DFT results

## CsKCl2 (No. 166), external pressure of 4 GPa
r2SCAN meta-GGA results
volume: 31.0 Å³ per atom

## K3PBr6 (No. 225)
SevenNet-0 (machine-learned potential) results
volume: 37.1 Å³ per atom

## NbSi4C5 (No. 119), [001] axis strained uniaxially by -0.5%
SevenNet-0 (machine-learned potential) results
volume: 11.2 Å³ per atom

## rutile (TiO2), [100] axis strained uniaxially by -2%
GGA-PBEsol results
volume: 10.3 Å³ per atom
observed: unstrained TiO2 (P42/mnm): volume = 10.40 Å³/atom (diffraction)

## Cd4S3Se (Cm), at 4 GPa
PET-OMAD-S (machine-learned potential) results
volume: 24.1 Å³ per atom

## high quartz (SiO2), [0001] axis strained uniaxially by +1%
GGA-PBE results
volume: 14.1 Å³ per atom
observed: unstrained SiO2 (P6222): volume = 13.23 Å³/atom (diffraction)

## AuSbPI (No. 26), external pressure of 1 GPa
PBE+D3(BJ) results
volume: 24.0 Å³ per atom

## Al3As2Sb (No. 156), [1-100] axis strained uniaxially by +1.5%
GGA-PBEsol results
volume: 25.1 Å³ per atom

## MoSiC2 (No. 156), P3m1 configuration, 12% heteroatomic pairs
GGA-PBE results
volume: 11.6 Å³ per atom

## SnSi5C3Ge3 (No. 6)
PET-OMat-S (machine-learned potential) results
volume: 15.6 Å³ per atom

## CaLa2Ti (No. 164)
PET-OMAD-S (machine-learned potential) results
volume: 30.5 Å³ per atom

## LiMg5O3F5 (No. 160)
GGA-PBEsol results
volume: 11.1 Å³ per atom

## Ta8CN7 (No. 6), [100] axis strained uniaxially by -3%
GGA-PBEsol results
volume: 12.7 Å³ per atom

## In2GaAlS6 (No. 187), external pressure of 0.5 GPa
GGA-PBEsol results
volume: 20.5 Å³ per atom

## InGaN2 (No. 156), biaxially strained by +1.2% in the (0001) plane
GGA-PBEsol results
volume: 13.6 Å³ per atom

## HfWO5 (No. 25), external pressure of 8 GPa
r2SCAN meta-GGA results
volume: 13.5 Å³ per atom